Simulation summary

crystal; symmetry; case; functional; computed E_gap [eV]; lab value
hexagonal Cl1 Li1; P6_3/mmc, hexagonal; (10-10) surface plane, film 12.3 angstroms in thickness; HSE12s; 7.06; bulk Cl1 Li1 (Fm-3m): band gap 9.4 eV
hexagonal Sr1 Zn2; P6_3/mmc, hexagonal; (10-10) surface plane, film 5.0 angstroms in thickness; HSE06 hybrid DFT; 0.00; -
Au4 Cu1 Ga1; -; slab model of the (010) surface, approximately 11 Å in thickness, {001}-oriented with respect to the parent tetragonal axes; HSEsol; 0.00; -
trigonal Hf1 Nb1 Ta1; P3m1, trigonal; (11-20) surface plane, film 9.4 angstroms in thickness; HSE06 hybrid DFT; 0.00; -